Calculated properties

Crystal  Space group  Case  Functional  Remark  Result  experiment
bismuth orthosilicate (Bi₄Si₃O₁₂)  No. 220  magnesium substituting for bismuth (Mg_Bi), 1/8 substitution  r2SCAN+D3(BJ)  -  net spin moment of the cell 1 μB; largest spin moment on one atom 0.050 μB  -
Ca₃Sn₅  No. 63  -  r2SCAN meta-GGA  -  bulk modulus 40 GPa  -
La₆As₃TeSe₂  No. 2  chlorine substituting for selenium (Cl_Se), 1/6 substitution  r2SCAN meta-GGA  -  density of states within about 0.4 eV of the Fermi level 0.436 states/eV per atom  -
rhodium (Rh)  No. 225  vanadium substitutional, with 12.5% vanadium  GGA-PBEsol  -  density of states within about 0.4 eV of the Fermi level 1.061 states/eV per atom  -
BaAuGe2  Cmcm  -  r2SCAN meta-GGA  -  energy of formation -0.57 eV/atom  -
Cu₁₂AlGe₃  No. 229  -  GGA-PBEsol  -  energy of formation -0.06 eV/atom  -
CaCuIn2  Cmcm  (010) surface, 16.0 Å film  GGA-PBEsol  -  work function 3.02 eV  -
YScAg₄  No. 123  -  vdW-DF-C09  -  density of states within about 0.4 eV of the Fermi level 0.439 states/eV per atom  -
(001) Rb₃Mn₂Br₇ surface  No. 139  13.6 Å thin film  DFT-LDA  not the ground state  largest spin moment on one atom 4.535 μB  -
MgMnHfSe₄  No. 74  bismuth substituting for manganese (Bi_Mn), 1/4 substitution  r2SCAN+rVV10  doubtful: it includes the strain energy of another functional's geometry  substitution energy 1.76 eV  -
(110) FeCoNi₄ surface  No. 25  4.0 Å thin film  r2SCAN+rVV10  doubtful: it includes the strain energy of another functional's geometry  surface energy 2.47 J/m2  -
(010) BaAg surface  No. 62  9.7 Å thin film  GGA-PBEsol  -  density of states within about 0.2 eV of the Fermi level 0.727 states/eV per atom  -
(100) Fe₂Ir surface  No. 12  8.3 Å thin film  r2SCAN meta-GGA  -  density of states within about 0.2 eV of the Fermi level 0.710 states/eV per atom; spin polarisation near the Fermi level -33.51 %; largest spin moment on one atom 3.179 μB  -
C15 ZrIr₂  -  -  PET-OMat-S (machine-learned potential)  -  volume 17.0 Å³/atom  volume 16.61 Å³/atom (diffraction)
Fe4RhPd4  I4/mmm  neutral Rh-on-Pd antisite, 27-atom cell  SOGGA  -  density of states within about 0.4 eV of the Fermi level 1.016 states/eV per atom; spin polarisation near the Fermi level -48.01 %; net spin moment of the cell 43.35 μB; largest spin moment on one atom 3.053 μB  -
Pt₅Ni₄  No. 12  -  MEAM (force field)  without LO-TO splitting  top optical phonon 221 cm-1  -
Zr3Pd2Al  P4/mmm  (110) surface, 8.5 Å film  optB88-vdW  -  density of states within about 0.2 eV of the Fermi level 1.190 states/eV per atom  -
(110) Rb₂Co₂NiS₄ surface  No. 69  4.9 Å thin film  vdW-DF2  -  ionization energy 3.21 eV  -
(010) Y₃Ag₂Si₄ surface  No. 12  6.3 Å thin film  HSE06 hybrid DFT  -  work function 3.80 eV  -
AlB2-type chromium diboride  -  lutetium substituting for chromium (Lu_Cr), 1/8 substitution  r2SCAN meta-GGA  -  lattice constant a 3.004 Å; lattice constant c 3.151 Å; mean distance from the doped site to its 12 nearest neighbours 2.410 Å; change in volume per atom 4.821 %  -
ScAs3S6  P21/m  O substituting for S (site 2 of 6), 1 in 24  HSE06+D3(BJ)  doubtful: it includes the strain energy of another functional's geometry  substitution energy -0.87 eV  -
rhombohedral graphite (carbon)  No. 166  lithium substitutional (Li_C), 1/64 substitution  TM  doubtful  calculated gap between filled and empty levels 0.000 eV  -
Ti₄In₂C  No. 141  niobium substituting for titanium (Nb_Ti) (13-fold site), 1/16 substitution  MACE-MPA-0 (machine-learned potential)  -  substitution energy 0.37 eV  -
Y₂CI₂  No. 164  neutral yttrium vacancy (V_Y), 45 atoms per supercell  MGGAC  -  net spin moment of the cell 2.985 μB  -